Calculated properties

| formula | space group | case | theory | volume [Å³ per atom] | expt. |
|---|---|---|---|---|---|
| VOCl2Br | #12 | - | r2SCAN+D3(BJ) | 21.3 | - |
| Heusler HfPd2Sn | Fm-3m | +0.8% biaxial strain in the (001) plane | SevenNet-l3i5 (machine-learned potential) | 18.1 | - |
| Cd3STe2 | #36 | - | GGA-PBEsol | 30.7 | - |
| Ta3Ag | #223 | - | HSE12 | 17.8 | - |
| AuInSn | P42/mmc | - | HSE | 24.5 | - |
| MgAlGaSnAs4 | #82 | - | PET-MAD-S 1.6 (machine-learned potential) | 25.2 | - |
| Ag2PbS2Te | Imm2 | - | r²SCAN | 28.1 | - |
| Zn6S4SeTe | #156 | - | PET-OMat-S (machine-learned potential) | 22.2 | - |
| β-cristobalite SiO2 | #122 | +4.5% equibiaxial strain in (100) | WC | 17.3 | unstrained SiO2 (P3221): volume 12.58 Å³/atom (298 K, diffraction) |
| La2Ag2SiSn | #156 | - | BEEF-vdW | 25.7 | - |
| ZnHfF6 | #148 | - | PET-MAD-S 1.6 (machine-learned potential) | 14.4 | - |
| RuPtO4 | #65 | under 2 GPa | optPBE-vdW | 11.0 | - |
| ordered OsSi0.75Ge0.25 | #146 | - | HSE | 13.6 | - |
| CdIn2PbO6 | #146 | - | GGA-PBEsol | 13.3 | - |
| TaNi6Al | #123 | - | GGA-PBEsol | 11.4 | - |
| A15 V3Ga | Pm-3n | - | DFT-LDA | 12.8 | - |
| Pb4Sn2S3Se3 | C2/m | - | r²SCAN | 27.3 | - |
| K2MgTe2 | #72 | - | GGA-PBEsol | 36.8 | - |
| In4GaAs4Sb | #119 | +0.75% equibiaxial strain in (001) | r²SCAN | 28.8 | - |
| Na2LaO6I | R-3 | -2% biaxial strain in the (11-20) plane | r²SCAN | 13.5 | - |
| ZnPbSn2S2Se2 | P2/m | - | optB88-vdW | 25.3 | - |
| Pb3S2Se | #15 | - | HISS+SOC | 27.1 | - |
| LuCuO2 | R-3m | +2% biaxial strain in the (10-10) plane | HSE | 15.0 | - |
| monoclinic wolframite ScNbO4 | - | - | GGA-PBEsol | 11.5 | - |